Calculated properties

Q: What does r2SCAN give for SrAl2 (Imma)?
A: The V/N is 25.1 Å³ per atom.

As measured, Ga2S3 (Cc) has a volume of 21.34 Å³/atom (294 K, diffraction).
Task: estimate the r2SCAN result for monoclinic gallium sesquisulfide.
Answer: V/N 22.0 Å³ per atom

Q: What does r2SCAN give for NiRuSe4 (P21/c)?
A: The V/N is 18.5 Å³ per atom.

Task: estimate the r2SCAN+rVV10 result for Cs2VCl6 (I4/mmm).
Answer: V/N 28.7 Å³ per atom

Experiment gives SrSiO3 (C2/c) a volume of 14.92 Å³/atom (293 K, diffraction).
Q: What does r2SCAN+rVV10 give for SrSiO3 (Pbcm)?
A: The V/N is 12.5 Å³ per atom.

Q: What does r2SCAN give for Cs2IBr (R-3m)?
A: The V/N is 53.7 Å³ per atom.

Q: What does r2SCAN give for Ba2Mn2CuAlP4 (P-4m2)?
A: The V/N is 20.8 Å³ per atom.

Task: estimate the HSE06 result for LiCa2Ga (Fm-3m).
Answer: V/N 26.5 Å³ per atom

Task: estimate the r2SCAN+rVV10 result for KLi4Br5 (Cmc21).
Answer: V/N 27.6 Å³ per atom

In the lab, Sb2OS2 (P-1) shows a volume of 21.36 Å³/atom (diffraction).
Q: What does r2SCAN+D4 give for antimony oxysulfide (Pmmn)?
A: The V/N is 24.2 Å³ per atom.

Q: What does r2SCAN give for KIr4As3 (P4/mmm) (spin-unpolarized)?
A: The V/N is 19.2 Å³ per atom.

Q: What does r2SCAN+U give for Co2O(PO4) (P-1)?
A: The V/N is 10.4 Å³ per atom.

Q: What does r2SCAN+rVV10 give for LiSiN (P63mc)?
A: The V/N is 10.7 Å³ per atom.

Q: What does r2SCAN give for NiZrF6 (R-3)?
A: The V/N is 14.3 Å³ per atom.

As measured, CoCl2 (R-3m) has a volume of 21.09 Å³/atom (diffraction).
Q: What does PBE give for cobalt(II) chloride (Cmce)?
A: The V/N is 24.4 Å³ per atom.

Q: What does r2SCAN give for Cs2NiP2 (Cmcm)?
A: The V/N is 30.1 Å³ per atom.

Q: What does r2SCAN+U give for Li20Co11O32 (C2)?
A: The V/N is 8.1 Å³ per atom.

Task: estimate the r2SCAN result for Ruddlesden-Popper Sr2CoO4.
Answer: V/N 12.7 Å³ per atom

Task: estimate the r2SCAN result for Ca2Zr3O8 (P21).
Answer: V/N 13.0 Å³ per atom

Task: estimate the r2SCAN result for NbOs (Pm-3m).
Answer: V/N 16.0 Å³ per atom

Task: estimate the PBEsol result for NpCoGa5 (P4/mmm).
Answer: V/N 16.5 Å³ per atom

Task: estimate the r2SCAN result for Y3Au4In5 (P-43m).
Answer: V/N 25.1 Å³ per atom

Q: What does r2SCAN+rVV10 give for (H2O2)(Br2) (P21/c)?
A: The V/N is 16.1 Å³ per atom.

Q: What does r2SCAN give for CaAu2Be2 (I4/mmm)?
A: The V/N is 16.9 Å³ per atom.